| formula | symmetry | method | result | lab value |
|---|---|---|---|---|
| CaF8Na2Pb | Pmmm | r2SCAN | calculated energy band gap 1.82 eV | - |
| scandium carbodiimide | C2/m | r2SCAN | ΔE_f -0.80 eV atom⁻¹ | - |
| tin monoselenide | P2_1/m | r2SCAN+rVV10 shifted to the HSE06 gap | long-wavelength index of refraction 4.09; electronic dielectric constant 16.7; refractive index n (λ = 589 nm) 5.31; static electronic birefringence 0.477; birefringence (λ = 589 nm) 0.873; threshold energy for direct absorption of 1 per micrometer 1.18 eV | SnSe (Pnma): refractive index 3.8 (at 589 nm), electronic permittivity 18 (single crystal, along b, 295 K, far-infrared reflectance) |
| FeInF3 | I4/mcm | r2SCAN+U shifted to the HSE06 gap | index of refraction at 589 nm for light polarized perpendicular to the c-axis 2.00; c-axis refractive index at 589 nm 1.98 | - |
| Ru2AlAs | P4/mmm | r2SCAN | absorption cross section per unit volume of a small sphere in water from 400 to 700 nm 12 μm²/μm³; absorption cross section per unit volume of a small sphere in water from 700 to 1350 nm 7.2 μm²/μm³ | - |
| B4LaMo3O12 | R32 | r2SCAN+U | number of electrons in occupied 5d states per La atom 1.0; lanthanum 5d band centre (filled states only, valence band top at zero) -4.20 eV; number of electrons in occupied 4f states per La atom 0.2; lanthanum 4f band centre (filled states only, valence band top at zero) -3.26 eV; number of electrons in occupied 4d states per Mo atom 4.0; molybdenum 4d band centre (filled states only, valence band top at zero) -2.41 eV | - |
| C10H14N4O4S | Fdd2 | r2SCAN+rVV10 | stiffness coefficient c44 9.1 GPa; stiffness coefficient c55 9.2 GPa; stiffness coefficient c66 7.5 GPa | - |
| LaPtRh | P-6m2 | r2SCAN | imaginary part of the dielectric constant due to interband transitions at 3 eV 20; imaginary part of the dielectric constant due to interband transitions at 5 eV 7.7 | - |
| Ni12InSb3 | P4/mmm | r2SCAN | average net Bader charge per Ni atom -0.13 e; average net Bader charge per In atom 0.53 e; average net Bader charge per Sb atom 0.34 e | - |
| CeK2Se4Y | P2/m | r2SCAN+rVV10 | electron effective mass 2.10 m₀ | - |
| B3CsEuH12 | P2_12_12 | HSE06 | calculated E_g^dir 3.40 eV | - |
| LaMgSn6 | P4/mmm | r2SCAN | average Bader volume of La 23.9 Å3; average Bader volume of Mg 7.7 Å3; average Bader volume of Sn 30.1 Å3 | - |
| As2Cs3ErO8 | P-3m1 | r2SCAN | mean atomic volume 18.8 Å³ per atom | - |
| Au2SnZn4 | P4_2/mnm | r2SCAN | V_zz at the Zn nucleus -5.99 ×10²¹ V/m²; quadrupole asymmetry parameter for zinc 0.62; abs(C_Q) for Zn 17.7 MHz; highest Zn NQR frequency 4.98 MHz; V_zz at the Sn nucleus 11.4 ×10²¹ V/m²; quadrupole asymmetry parameter for tin 0.56 | - |
| IrNbRhZn | I-4m2 | r2SCAN | mean atomic volume 14.7 Å³ per atom | - |
| Br6CaPu | R-3 | r2SCAN+rVV10 | absolute local spin moment on Pu including SOC 3.83 μ_B; net spin moment μ_S from a spin-orbit calculation 3.86 μB per formula unit | - |